Computed values

r²SCAN run on NaSi2N3 (#144) finished: V/N = 10.4 A^3/atom [observed: NaSi2N3 (Cmc21): volume = 10.59 Å³/atom (293 K, diffraction)]
r²SCAN run on scandium aluminate perovskite finished: V/N = 9.3 A^3/atom [observed: volume = 9.30 Å³/atom (293 K, diffraction)]
r²SCAN run on infinite-layer SrCuO2 finished: V/N = 13.2 A^3/atom
r²SCAN run on Hf2B3 (#63) finished: V/N = 11.1 A^3/atom
r²SCAN run on Ta6C2N (Pbcn) finished: V/N = 13.6 A^3/atom
r²SCAN run on Ca3Ta4O12 (#155) finished: V/N = 12.7 A^3/atom
r²SCAN run on Nb2PS (#25) finished: V/N = 15.8 A^3/atom
r²SCAN run on La3Ti4O12 (R32) finished: V/N = 12.4 A^3/atom